Simulation summary

With r²SCAN, we obtain for monoclinic Ca2 O6 Ru1 Sb1 (space group P2_1/c, monoclinic) an electron effective mass me* at 2° from c of 13 m_e and an electron effective mass me* along the b direction of 31 m_e.

With r²SCAN+rVV10, we obtain for KTl2NbO4 (space group Pmn21) an electron mass parallel to the a-axis of 0.57 m_e, a conduction-band effective mass along c of 0.76 m_e and an electron effective mass me* along the b direction of 1.2 m_e.

Calculations on CaMn2Bi2 (space group P21/m) with r²SCAN yield an electron effective mass in a direction tilted 16 degrees from the perpendicular to the ab plane of 0.46 m_e, an electron effective mass me* along the b direction of 1.4 m_e and an electron effective mass at 16° from the a axis of 3.3 m_e.

With r²SCAN+rVV10, we obtain for monoclinic C12H14N8S2 (space group C2/c, monoclinic) an electron effective mass me* at 5° from c of 3.0 m_e, an electron effective mass me* along the b direction of 4.2 m_e and a CB effective mass me* at 5° from the a* direction of 12 m_e.

With r²SCAN, we obtain for orthorhombic Ca1 Cu1 S1 Se2 Tm1 (space group Cmcm, orthorhombic) an electron mass parallel to the a-axis of 0.36 m_e, an electron effective mass me* along the b direction of 0.88 m_e and a conduction-band effective mass along c of 1.0 m_e.

Calculations on monoclinic Ac1 H8 K1 N4 (space group C2/c, monoclinic) with r²SCAN yield an electron effective mass me* along the b direction of 0.43 m_e, an electron effective mass me* at 19° from c of 0.47 m_e and a CB effective mass me* at 19° from the a* direction of 0.49 m_e.

Calculations on orthorhombic cuprous oxide (space group Cmcm, orthorhombic) with r²SCAN yield an electron mass parallel to the a-axis of 0.77 m_e, a conduction-band effective mass along c of 1.1 m_e and an electron effective mass me* along the b direction of 3.5 m_e. As measured, Cu2O (cuprite, Pn-3m) has an electron mass of 0.98 m_e (cyclotron resonance) and an electron mass of 0.99 m_e (polaron mass, before polaron correction).

Calculations on trigonal Bi1 Ca1 F6 Li1 (space group P-31c, trigonal) with r²SCAN yield a mn* parallel to the (001) plane of 1.1 m_e and a conduction-band effective mass along c of 1.1 m_e.